First-principles data

strontium titanium ruthenium oxide Sr2TiRuO6 (No. 123), P4/mmm-type order, 33% pairs of dissimilar atoms by PBEsol+DMFT -> computed band gap 0.0 eV
tantalum indium fluoride TaInF3 (No. 221) by HSE06 hybrid DFT (remark: doubtful: a missing or small moment may come from starting with too little spin, or none) -> computed band gap 0.0 eV
rubidium barium rhodium fluoride RbBaRhF6 (No. 216) by DFT (PBEsol) -> computed band gap 2.1 eV
rubidium potassium sodium antimonide RbKNaSb (No. 186) by HSE06 hybrid DFT -> computed band gap 0.9 eV
Hf2CSe (P63/mmc) by DFT (PBEsol) -> computed band gap 0.0 eV
Sn2Si5C (No. 82) by HSE06 hybrid DFT -> computed band gap 0.9 eV
barium strontium tin oxide BaSrSnO4 (No. 63) by GW (G₀W₀@r2SCAN) -> computed band gap 4.8 eV
GeSnS2Se2 (No. 8) by r2SCAN+D3(BJ) -> computed band gap 0.7 eV
GeC (No. 156), under an applied pressure of 20 GPa by WC -> computed band gap 1.8 eV
Mo4CrMn3 intermetallic (No. 123), (001)-plane biaxial strain: +1% by DFT (PBEsol) -> computed band gap 0.0 eV
sodium palladium oxide Na2Pd3O4 (No. 71) by DFT-LDA -> computed band gap 0.4 eV
Y3C2 (R-3m), -1.6% biaxial strain in the (11-20) plane by DFT (PBEsol) -> computed band gap 0.0 eV
MoSe2 (P-6m2) by rev-vdW-DF2 -> computed band gap 1.2 eV; vs lab value: MoSe2 (P-6m2): optical gap = 1.54 eV (film, 1 layer, room-temperature photoluminescence)
CdMgZn2Ca2Ba (No. 160) by HSE06 hybrid DFT -> computed band gap 0.0 eV
copper indium tin antimonide Cu4In2SnSb (No. 6) by DFT (PBEsol) -> computed band gap 0.0 eV
C6H4Br2O2S (No. 7) by HSE06+D3 -> computed band gap 4.2 eV
Pb2H2Cl4 (No. 14) by evGW0@r2SCAN -> computed band gap 2.2 eV
ordered Ba0.75Ca0.25O (No. 65) by HSE06 hybrid DFT -> computed band gap 3.2 eV
SnPb4STe4 (No. 107) by r2SCAN+rVV10 -> computed band gap 0.2 eV
In3NAsSb (No. 8), Cm-type order, 33% pairs of dissimilar atoms by HSE06 hybrid DFT -> computed band gap 0.0 eV
AuInGeSe2S2 (C2) by PBEsol0 -> computed band gap 2.3 eV
Cu2Al3 intermetallic (No. 139) by rMS-RPBEl -> computed band gap 0.0 eV
PbSbAsO6 (No. 149) by DFT-LDA -> computed band gap 2.0 eV
Ga6P2AsSb3 (No. 156) by r2SCAN0 (remark: doubtful) -> computed band gap 0.6 eV
GaTlSSe (No. 186) by HSE06+D3(BJ) -> computed band gap 0.9 eV
gold copper germanide Au2CuGe4 (No. 166) by HISS -> computed band gap 0.0 eV
ordered Cd0.5Hg0.5Se (No. 166) by HSE06 hybrid DFT -> computed band gap 0.0 eV
lanthanum iron iridium silicide La2FeIr4Si3 (No. 115) by DFT (PBEsol) (remark: not the ground state) -> computed band gap 0.0 eV
Ta4Sn4TeSe3 (No. 107), (001)-plane biaxial strain: +2% by rev-vdW-DF2 -> computed band gap 0.0 eV
Zr3Bi2Sb (Cmcm) by HSE06 hybrid DFT -> computed band gap 0.0 eV
titanium tin platinum sulfide Ti2SnPtS8 (No. 10) by HSE06+D3(BJ) -> computed band gap 0.6 eV
Cd3Be2SSe4 (No. 119) by r2SCAN meta-GGA -> computed band gap 1.5 eV